Q: What does GGA-PBEsol give for a neutral Si vacancy (site 8 of 8) in HfZrTi2Si8 [Pm] (24-atom host supercell, chemical potentials taken from the elemental phases)?
A: The ΔEf is 1.8 eV.

Task: estimate the r²SCAN result for the GdCuOSe(100) surface [P4/nmm] (thickness t = 3.9 Å).
Answer: maximum site-projected spin moment 6.755 Bohr magnetons

Q: What does r²SCAN give for the CsHgBrI2(010) surface [P21/m] (thickness t = 10.1 Å)?
A: The electron affinity is 3.7 eV.

Task: estimate the GGA-PBEsol result for the Pd6Au5Al(001) surface [Immm] (thickness t = 6.2 Å).
Answer: surface energy γ 1.4 J m⁻²

Q: What does HSE06 give for a neutral O vacancy (site 1 of 3) in FeSO4 [Pmn21] (24-atom cell) (remark: not the ground state)?
A: The calculated widest DOS gap near the Fermi level EF is 3.910 eV, the calculated energy separation between the highest filled and lowest empty states is 3.910 eV, the cell spin magnetic moment is 16 Bohr magnetons and the maximum site-projected spin moment is 3.640 Bohr magnetons.

Task: estimate the r²SCAN result for the (110) surface of Pt10GeSi4 [C2/m] (10.7 Å film).
Answer: E_vac − EF 5.1 eV

Task: estimate the SevenNet-l3i5 (machine-learned potential) result for La4Y4BiSb3 [I4mm].
Answer: VRH shear modulus G 15.64 GPa, Young's modulus (Voigt–Reuss–Hill average) 43.05 GPa, highest phonon frequency at q = 0 for the cell used in the calculation 157.7 cm^-1, excess enthalpy over a mechanical mixture of P4/nmm LaYBi and P4/nmm LaYSb 0.782 meV per atom, Poisson's ratio (Hill) 0.376 and longitudinal acoustic velocity (polycrystalline average) 3.463 km/s

Q: What does PET-OMat-S+D3(BJ) (machine-learned potential) give for Bi2Sb2SeTe5 [P2/m]?
A: The VRH shear modulus G is 17.22 GPa, the Young's modulus (Voigt–Reuss–Hill average) is 45.07 GPa, the highest phonon frequency at q = 0 for the cell used in the calculation is 160.3 cm^-1, the excess enthalpy over a mechanical mixture of P2/m Sb4SeTe5 and P2/m Bi4SeTe5 is 1.871 meV per atom and the Poisson's ratio (Hill) is 0.309.

Task: estimate the GGA-PBEsol result for MnNiGe [Pnma].
Answer: cell volume per atom 12 A^3/atom

Q: What does WC give for the Y2SSe2(010) surface [Immm] (thickness t = 5.6 Å)?
A: The ionization potential (IP) is 5.7 eV.

Q: What does r²SCAN give for the La2Ir2Ni(100) surface [Immm] (thickness t = 6.4 Å)?
A: The surface energy γ is 1.3 J m⁻².

Task: estimate the N12-SX result for ferroelectric orthorhombic HfO2.
Answer: calculated widest DOS gap near the Fermi level EF 6.286 eV and calculated energy separation between the highest filled and lowest empty states 6.286 eV
In experiments on HfO2 (phase not stated), the band gap is 5.6 eV.

Task: estimate the PBEsol+DMFT result for the PrCrO4(100) surface [I41/amd] (thickness t = 3.6 Å).
Answer: maximum long-time d-shell magnetic moment in the paramagnetic phase 0.976 Bohr magnetons, largest instantaneous d-shell magnetic moment 1.808 Bohr magnetons and quasiparticle mass enhancement 2.197

Task: estimate the GGA-PBEsol result for Nb2RuSi2 [P4/mbm].
Answer: lowest optical phonon frequency at Γ (imaginary shown as negative) 135.2 cm^-1

Task: estimate the HSE06 result for the W7Ag(010) surface [Cmmm] (thickness t = 6.6 Å).
Answer: E_vac − EF 4.9 eV

Task: estimate the HISS+SOC result for the SnGe3Se3Te(11-20) surface [R3m] (thickness t = 10.1 Å).
Answer: calculated minimum direct band gap 1.416 eV

Q: What does r²SCAN give for KCo2Se2 [I4/mmm] (remark: doubtful: it relaxed to a cell whose proportions differ from the given one's by over 8%)?
A: The transverse sound velocity vt of the polycrystalline aggregate is 2.155 km/s and the Debye temperature ΘD from the average sound velocity is 259.4 K.

Q: What does MS-B86bl give for Ga substituting for Nb in NbS [P3m1] (site fraction 1/18)?
A: The N(E) within ~0.4 eV of EF is 0.602 states/eV per atom.

Task: estimate the SCAN result for AlGeP [P3m1].
Answer: electron effective mass m* 0.35 mₑ

Q: What does r2SCAN+D4 give for CaCuAs [P31m]?
A: The calculated energy separation between the highest filled and lowest empty states is 0.027 eV.

Task: estimate the r²SCAN result for β-MgMoO4.
Answer: strong optical absorption onset E_onset at 10 μm⁻¹ 4.394 eV, R(589 nm) 12.48 %, real part of the complex refractive index at 589 nm 2.093, extinction coefficient k at 589 nm 0.000 and real part of the complex refractive index at 193 nm 2.021
Experiment gives MgMoO4 (C2/m) a refractive index of 1.84 (powder, at 589 nm, greatest principal value, grain immersion in white light).

Q: What does HSE06 give for CsRbLi2Cd2Te4 [C222]?
A: The electron effective mass m* is 0.19 mₑ.

Q: What does GGA-PBEsol give for Cu substituting for Co (next to 6 Co, 2 Ge and 3 Si) in Co7Ge3Si [P3m1] (site fraction 1/21)?
A: The substitutional energy is 0.5 eV.

Task: estimate the GGA-PBEsol result for BeHg4Se3Te2 [Imm2].
Answer: calculated electronic band gap 0.0 eV